DFT results

WMoSe4 (space group Pmmn), sheet, 2 layers / PBE+D3(BJ) / hole mass (harmonic mean over directions) 1.240 m_e
α-LiAlO2 (space group R-3m), Pb substituting for Al, under -0.75% of biaxial strain in the (0001) plane ({111} on the underlying cubic axes), 1 in 7 / PBEsol / lattice constant a 2.782 Å / lattice constant c 14.64 Å / mean distance from the doped site to its 6 nearest neighbours 2.197 Å / change in volume per atom 3.001 %
orthorhombic GeSe, isolated sheet, 3 monolayers / rev-vdW-DF2 / electron affinity 3.82 eV; vs measured: GeSe (Pnma): electron affinity 4.27 eV (ionisation energy less the band gap)
Ca2VN3 (space group C2/c), (001) surface, 11.5 Å film / PBE / ionization energy 4.51 eV
rutile (TiO2), (110)-oriented surface, d_slab = 6.5 Å / PBEsol+U (remark: doubtful: it includes the strain energy of another functional's geometry) / surface energy 0.51 J/m2; vs measured: TiO2 (rutile, P42/mnm): mean surface energy 2.2 J/m² (calorimetry)
ordered W0.5Mo0.5O3 (space group No. 99), N substituting for O (NO) (next to 1 W), 1-in-24 replacement / WC / net spin moment of the cell 1 μB / largest spin moment on one atom 0.501 μB
HfSSe, neutral Hf vacancy (next to 1 S and 5 Se) in a sheet, 27-atom cell / HSE06 (remark: doubtful) / electron affinity 4.53 eV
ordered In0.5Al0.5N (space group No. 156), O substituting for N (ON) (site 4 of 6), 1-in-18 replacement / PBE / lattice constant a 3.337 Å / lattice constant c 16.58 Å / mean distance from the doped site to its 4 nearest neighbours 2.195 Å / change in volume per atom 0.450 %
Ba2CuO2Te (space group No. 123), Fe substituting for Cu (FeCu), 1-in-4 replacement / PBE / net spin moment of the cell 3.683 μB / largest spin moment on one atom 2.744 μB
InAlPSb (space group R3m), (11-20) surface, 6.4 Å film / PBEsol / ionization energy 5.07 eV
ullmannite (NiSbS), Fe substituting for Ni (FeNi), 1-in-8 replacement / PBE (remark: doubtful) / density of states within about 0.4 eV of the Fermi level 0.494 states/eV per atom
Pt3PdSi4 (space group No. 6), neutral vacancy on the Si sublattice (VSi) (site 1 of 4), 32-site supercell / PBEsol / density of states within about 0.4 eV of the Fermi level 0.237 states/eV per atom